Simulation summary

ZnRuZr$_{2}$ (P4/mmm, tetragonal); HISS; theoretical band gap 0.0 eV
VMoS$_{4}$ (Cm, monoclinic); HSE06+D3(BJ); theoretical band gap 0.0 eV
Hf2CuGe, (010) film, about 8 Å thick (on the ordered crystal's own axes), with Au for the outermost Cu; mBEEF; theoretical band gap 0.0 eV
Rh$_{3}$Mn$_{2}$Sb (P-3m1, trigonal), (10-10) surface, 7.5 Å thick; HSE06; theoretical band gap 0.0 eV
SnCd$_{2}$SiAs$_{4}$ (I-4, tetragonal); HSE06; theoretical band gap 0.9 eV
ZrIrAs (P-6m2), (11-20) surface, 10.8 Å film; r2SCAN; theoretical band gap 0.0 eV
In$_{4}$AuIrCa$_{2}$ (Pm, monoclinic); HSE06; theoretical band gap 0.0 eV
Y3IrO (Cmcm), (100) surface, 7.3 Å film; HSE06; theoretical band gap 0.0 eV
Ni$_{2}$Ru$_{2}$Mo (Fmm2, orthorhombic); HSE06; theoretical band gap 0.0 eV
Co$_{3}$MoTi$_{4}$ (P4/mmm, tetragonal), (110) surface, 10.7 Å thick; r2SCAN; theoretical band gap 0.0 eV
TiPd5Cu2 (I4/mmm); HSE12; theoretical band gap 0.0 eV
InAu3Sn3 (R-3), (10-11) surface, 13.1 Å film; PBEsol; theoretical band gap 0.0 eV
WV$_{3}$ (Fm-3m, cubic), (110) surface, 4.3 Å thick; HISS; theoretical band gap 0.0 eV
AlLiSe2 (#122); HSE06; theoretical band gap 3.9 eV; vs experiment: AlLiSe2 (Pna21): band gap = 3.6 eV (powder, optical band gap)
CuBaO$_{4}$ (P-1, triclinic); HSE06; theoretical band gap 2.4 eV
NbTl$_{2}$CsTe$_{2}$Se$_{2}$ (Fmm2, orthorhombic); HSE06; theoretical band gap 2.0 eV